Simulation summary

r2SCAN gives rock-salt TiN [Fm-3m] (+2.4% shear strain between [001] and [110]) an electron-phonon coupling constant λ of 0.754 and an electron mean free path λ (300 K) of 3.773 nm.

GW (G0W0@r2SCAN) gives Ba3MgO4 [R-3c] a calculated Eg of 3.43 eV.

HSE06+D3(BJ) predicts that WHfMo2S8 [P-6m2] has a N(E) within ~0.4 eV of EF of 0.080 states/eV per atom.

HSE06 predicts that the barium aluminum indium germanide BaAlIn2Ge [Imm2] (remark: without LO-TO splitting) has a top zone-centre optical mode of 212 1/cm.

HSE03+SOC predicts that the lithium strontium gold oxide LiSr2AuO4 [P4/mmm] (remark: without LO-TO splitting) has a top zone-centre optical mode of 648 1/cm.

rVV10 predicts that Ta2Sn2S7Se [P3m1] (+1.5% uniaxial strain along [11-20]) has a calculated Eg of 0.00 eV.

SevenNet-l3i5+D3(BJ) (machine-learned potential) gives LiH2N [P-42_1m] a cell volume per atom of 7.1 Å³/atom. In the lab, LiH2N (I-4) shows a volume of 8.13 Å³/atom (diffraction).

r2SCAN predicts that intermetallic Zr2WIn [P4/mmm] has a cell volume per atom of 20.5 Å³/atom.

PET-MAD-S 1.6 (machine-learned potential) gives Mg2SiGeO6 [C2/m] a bulk modulus K of 201 GPa.

PET-OMAD-S (machine-learned potential) predicts that intermetallic In2ZrTi [P4mm] has an E_f of -0.07 eV per atom.

SCAN0 predicts that Bi4Se4I3Cl [Cm] has a calculated Eg of 2.52 eV.

PBEsol gives YCoIrGe2 [I-4m2] a cell volume per atom of 16.3 Å³/atom.

r2SCAN gives BaLaS2F [P4/nmm] (-1% biaxial strain in the (100) plane) a cell volume per atom of 25.8 Å³/atom.

HSE03 gives intermetallic Sc2Zn2Sn [Cmmm] a cell volume per atom of 19.5 Å³/atom.

r2SCAN gives the strontium calcium oxide SrCaO2 [R-3m] a me* of 0.54 m0.

PET-OMAD-S+D3(BJ) (machine-learned potential) gives CuHg2GaTe3S [Cm] (+1.2% biaxial strain in the (001) plane) a cell volume per atom of 27.2 Å³/atom.

r2SCAN+D3(BJ) predicts that the francium potassium chloride FrKCl2 [R-3m] has a mean electronic dielectric constant ε∞ of 2.413, an isotropically averaged refractive index n(λ → ∞) of 1.554 and a ne − no of 0.008.

PBEsol+DMFT predicts that intermetallic MgFeGa [I4mm] (remark: not the ground state) has a largest local d moment surviving at long times in the paramagnet of 0.779 Bohr magnetons, a largest instantaneous d-electron local moment of 1.838 Bohr magnetons and a quasiparticle mass enhancement of 1.970.

PBEsol predicts that intermetallic SrAg3Ga [I4mm] has a N(E) within ~0.2 eV of EF of 0.467 states/eV per atom, a Hill shear modulus of 10.06 GPa, a polycrystalline Young's modulus (Hill) of 28.71 GPa, an elastic stiffness coefficient c11 of 95.84 GPa, an elastic stiffness coefficient c12 of 35.56 GPa and an elastic stiffness coefficient c13 of 64.17 GPa.

HSE06 predicts that TaIrNi [P63/mmc] has an E_f of -0.57 eV per atom.

PBEsol gives TaSe4 [P4/mcc] a cell volume per atom of 22.0 Å³/atom.

PBEsol gives zinc-blende AlAs [F-43m] (+0.5% biaxial strain in the (111) plane) a cell volume per atom of 23.1 Å³/atom. When unstrained AlAs (F-43m) is measured, the volume is 22.67 Å³/atom (diffraction).

PET-OMat-S (machine-learned potential) gives PbCdSSe [P3m1] an E_f of -0.56 eV per atom.

r2SCAN gives Pb5S2Se3 [I4/mmm] an E_f of -0.68 eV per atom.

PBEsol gives Zn2Hg4Se5Te [P3m1] a cell volume per atom of 27.5 Å³/atom.

HSE06 predicts that intermetallic Au5Ag [P-62m] has a N(E) within ~0.2 eV of EF of 0.241 states/eV per atom.

r2SCAN predicts that intermetallic MoAl2 [Cmcm] has a N(E) within ~0.2 eV of EF of 0.270 states/eV per atom.

HSE06 gives Li2YRhO4 [P2/m] a calculated Eg of 3.08 eV.

PBEsol gives the cesium lithium tin chloride CsLiSnCl6 [P312] a mean electronic dielectric constant ε∞ of 2.710, an isotropically averaged refractive index n(λ → ∞) of 1.646 and a ne − no of -0.071.

PBEsol gives the indium gallium antimonide InGa5Sb6 [P3m1] an elastic stiffness coefficient c44 of 24.67 GPa, a ν (Hill average) of 0.268, an estimated Vickers hardness (empirical correlation) of 4.082 GPa, a polycrystalline P-wave velocity of 3.908 km s⁻¹, a vt (polycrystal) of 2.199 km s⁻¹ and a θD^el of 235.6 K.

PBEsol gives the nickel tantalum antimonide Ni6TaSb [Cmmm] (on the lattice of Ni6BiSb) a N(E) within ~0.2 eV of EF of 0.593 states/eV per atom.

PBEsol predicts that Fr2ZnF5 [P4/mmm] (+2% uniaxial strain along [110]) (remark: without LO-TO splitting) has a top zone-centre optical mode of 453 1/cm.